Simulation summary

an estimate of Ce³⁺'s light (PBEsol ΔSCF and a learned potential's force constants) predicts that CaLaAlSiN4 (Pca21) has an estimated Stokes shift of Ce³⁺ of 0.50 eV and an estimated width of each of Ce³⁺'s two emission bands at 300 K of 282 meV.
an estimate of Ce³⁺'s light (r2SCAN+U ΔSCF and a learned potential's force constants) predicts that CaCdW$_{2}$O$_{8}$ (C2/m) has an estimated Stokes shift of Ce³⁺ of 0.56 eV and an estimated width of each of Ce³⁺'s two emission bands at 300 K of 308 meV.
an estimate of Ce³⁺'s light (r2SCAN+U ΔSCF and a learned potential's force constants) predicts that BaLuGaSe$_{4}$ (Pnma) has an estimated Stokes shift of Ce³⁺ of 0.20 eV and an estimated width of each of Ce³⁺'s two emission bands at 300 K of 173 meV.
an estimate of Ce³⁺'s light (PBEsol ΔSCF and a learned potential's force constants) predicts that Gd$_{4}$Lu$_{2}$Al$_{9}$SiO$_{23}$N (C2) (site: Gd1) has an estimated Stokes shift of Ce³⁺ of 0.26 eV and an estimated width of each of Ce³⁺'s two emission bands at 300 K of 220 meV.
an estimate of Ce³⁺'s light (r2SCAN+U ΔSCF and a learned potential's force constants) predicts that LiSr$_{2}$Mg$_{2}$AlN$_{4}$ (P1) has an estimated Stokes shift of Ce³⁺ of 0.62 eV and an estimated width of each of Ce³⁺'s two emission bands at 300 K of 314 meV.
an estimate of Ce³⁺'s light (PBEsol ΔSCF and a learned potential's force constants) gives CaGe$_{4}$O$_{9}$ (C2) an estimated Stokes shift of Ce³⁺ of 0.31 eV and an estimated width of each of Ce³⁺'s two emission bands at 300 K of 236 meV.
an estimate of Ce³⁺'s light (r2SCAN+U ΔSCF and a learned potential's force constants) predicts that NaY$_{2}$F$_{7}$ (R-3m) has an estimated Stokes shift of Ce³⁺ of 0.18 eV and an estimated width of each of Ce³⁺'s two emission bands at 300 K of 169 meV.
an estimate of Ce³⁺'s light (r2SCAN+U ΔSCF and a learned potential's force constants) gives tetragonal SrHfO3 (I4/mcm) an estimated Stokes shift of Ce³⁺ of 0.23 eV and an estimated width of each of Ce³⁺'s two emission bands at 300 K of 190 meV.